Calculated properties

SnSiSe4 (C2), -1.5% biaxial strain in the (010) plane
functional: DFT-PBE
strain energy: 1.090 meV/atom
avg. in-plane stress (+ = tension): -0.351 GPa

TiWSi₄ (Amm2, orthorhombic)
functional: MS2
DOS near E_F (about ±0.2 eV): 0.538 states/eV per atom

rhombohedral LaOF (R-3m, rhombohedral)
functional: DFT-PBE
a-axis length: 4.062 angstrom
unit cell dimension c: 20.35 angstrom
density: 5.959 g/cm³
avg. NN distance r_NN: 2.465 angstrom
shortest interatomic distance involving La: 2.402 angstrom
experimental value: a = 4.051, c = 20.038 Å (γ); LaOF (phase not stated): density = 6.02 g/cm³

Ag2PbAsI (P3m1)
functional: r2SCAN+rVV10
E_f: -0.20 eV/atom

wurtzite GaP (P6₃mc, hexagonal)
functional: MACE-MPA-0 (machine-learned potential)
average volume per atom: 21.0 Å³/atom
experimental value: GaP (F-43m): volume = 20.24 Å³/atom (diffraction)

Sn₂HfS₆ (P-3m1, trigonal)
functional: PBE+D3(BJ)
density: 5.056 g/cm³
avg. NN distance r_NN: 2.565 angstrom
a-axis length: 3.643 angstrom
unit cell dimension c: 17.38 angstrom
average distance from the Hf site to its 6 nearest neighbors: 2.546 angstrom

Co₂Ni₃Cu₂ (Cm, monoclinic), -0.8% axial strain in the [001] direction
functional: EAM (force field)
average volume per atom: 11.2 Å³/atom

GeO (P4/nmm, tetragonal)
functional: r2SCAN+rVV10
CBM effective mass: 0.31 m_0

InAl₃N₄ (P3m1, trigonal)
functional: DFT-PBE
a-axis length: 3.230 angstrom
unit cell dimension c: 10.55 angstrom
density: 4.389 g/cm³
avg. NN distance r_NN: 1.926 angstrom

TaZn₂ (Fd-3m, cubic)
functional: r2SCAN+SOC
min. optical phonon freq. at Γ (imag. as negative): 105.0 cm⁻¹

Nb6WC2N5 (P3m1), +1% biaxial strain in the (0001) plane
functional: MACE-MPA-0 (machine-learned potential)
strain energy: 3.963 meV/atom
avg. in-plane stress (+ = tension): 5.674 GPa

MnCoPt2 (Pmmm)
functional: PET-OMat-S (machine-learned potential)
G_Hill: 81.92 GPa
Hill-averaged Young's modulus: 208.6 GPa

InAlP₂ (F-43m, cubic)
functional: MACE-MPA-0+D3(BJ) (machine-learned potential)
E_f: -0.35 eV/atom

TiCoMoAl (F-43m, cubic)
functional: LDA (VWN)
remark: doubtful
mean Fermi velocity ⟨v_F⟩: 2.201 10⁵ m/s

zincblende HgSe, biaxially strained by +1.2% in the (111) plane
functional: DFT-r2SCAN
strain energy: 2.082 meV/atom
avg. in-plane stress (+ = tension): 0.957 GPa

Li₈SiO₆ (P6₃cm, hexagonal)
functional: DFT (LDA)
a-axis length: 5.303 angstrom
unit cell dimension c: 10.41 angstrom
density: 2.352 g/cm³
avg. NN distance r_NN: 1.810 angstrom
experimental value: a = 5.424, c = 10.626 Å (diffraction)